[PET-MAD-S 1.6 (machine-learned potential)] Ta3W in No. 71, +3.6% shear strain between [100] and [010]: strain energy = 3.937 meV/atom, τ = 2.063 GPa
[DFT-HSE06] In2B2Al3P7 in No. 160: computed minimum direct energy gap = 0.931 eV
[DFT-PBEsol] CdB2O4 in I4/m, -3.6% uniaxial strain along [001]: directionally averaged hole effective mass (harmonic mean) = 1.434 m0, strain energy = 16.89 meV/atom, stress along the uniaxial loading direction (positive for tension) = -14.23 GPa
[SevenNet-0 (machine-learned potential)] cubic perovskite LaScO3 in No. 221: average volume per atom = 13.6 Å³/atom; vs experiment: LaScO3 (Pnma): volume 13.31 Å³/atom (diffraction)
[DFT-HSE06] B7As3Sb4 in No. 146: computed E_gap = 1.52 eV
[SCAN+rVV10] Hf2VSi2 in No. 127 (remark: doubtful: it includes the strain energy of another functional's geometry): heat of formation = -0.74 eV/atom
[DFT (LDA)] Ge5Se7 in No. 12, on the lattice of Sn5Se7 (remark: doubtful: the average over energy may be far from the value at the Fermi level itself, and can even change the other way): density of electronic states g(E) within roughly 0.4 eV on either side of the Fermi level = 0.392 states/eV per atom
[DFT-r2SCAN] RbNbO3 in R3m: average volume per atom = 13.7 Å³/atom; vs experiment: RbNbO3 (P-1): volume 17.27 Å³/atom (diffraction)